formula, symmetry, method, remark, enthalpy of formation [eV atom⁻¹], experimental value
potassium copper bismuth chloride KCu2BiCl6, No. 148, MS2, doubtful: it includes the strain energy of another functional's geometry, -1.0, -
Li-Ba-Mg-Ga compound Li2BaMg2Ga2, No. 166, r²SCAN, -, -0.3, -
francium potassium silver telluride FrKAg2Te2, No. 164, PET-MAD-S 1.6 (machine-learned potential), -, -0.7, -
C2SZr3, No. 194, DFT-LDA, doubtful: it includes the strain energy of another functional's geometry, -1.4, -
Pb2MgSSe2, Imm2, TM, -, -0.8, -
AlH3Rb3Sb3Sc2, No. 146, HSE, -, -0.5, -
W-Pd-Pt compound WPdPt, No. 63, r²SCAN, -, -0.2, -
Cu5Sb, C2/m, r²SCAN, -, 0.1, -
hafnium tantalum carbide Hf3TaC, No. 221, MACE-MPA-0 (machine-learned potential), -, -0.2, -
MgLa2YN, P4/mmm, r2SCAN-L, -, -0.3, -
AsBiFr4P4, No. 42, r2SCAN+SOC, doubtful: it includes the strain energy of another functional's geometry, -0.5, -
TiNiSi-type GePtTi, -, BLYP, doubtful: it includes the strain energy of another functional's geometry, -0.6, -
AsGa2In2NPSb, No. 6, GGA-PBEsol, -, 0.0, -
In2Sb, P63/mmc, GGA-PBEsol, -, 0.0, -
TiAgGa, Amm2, DFT-LDA, -, -0.3, -
CaMgIn, P4/nmm, r²SCAN, -, -0.4, -
TaV5Rh2, P-4m2, r²SCAN, -, -0.3, -
yttrium oxide Y4O, No. 221, BEEF-vdW, -, -1.1, -
tetragonal tungstia, No. 130, AM05, -, -2.3, "WO3 (P21/c): formation enthalpy = -201.45 kcal/mol (298 K, yellow form)"
Ir-Ni-Ga compound Ir2NiGa, No. 123, r²SCAN, -, -0.2, -
Ti-Cu compound TiCu2, No. 227, GGA-PBEsol, -, 0.0, -
tetragonal perovskite potassium metaniobate, -, OFR2, -, -2.7, "KNbO3 (orthorhombic perovskite, Amm2): formation enthalpy = -1336 kJ/mol (powder, 298 K, oxide melt solution calorimetry with thermochemical cycle)"
Hf-Pt-Ag compound HfPtAg2, No. 139, r²SCAN, -, -0.4, -
Ba-Eu-Mg compound BaEu4Mg, No. 123, PET-OMat-S (machine-learned potential), -, 0.0, -
HfW2N, P4/nmm, optB88-vdW, doubtful: it includes the strain energy of another functional's geometry, -0.9, -
ordered Rb0.5Li0.5GaS2, No. 82, GAM, -, -0.8, -
NbZrSnSe6, R3, BEEF-vdW, -, -0.8, -
BeMgSn2As4, I-4, r²SCAN, -, -0.3, -
Ca-Ag-La compound CaAg2La, No. 225, OFR2, -, -0.3, -
hafnium vanadium niobium nitride Hf2VNbN4, No. 156, OFR2, doubtful: it includes the strain energy of another functional's geometry, -1.6, -
platinum palladium silicide Pt2PdSi, No. 69, r2SCAN+SOC, -, -0.5, -
BGePSi, No. 9, WC, -, -0.1, -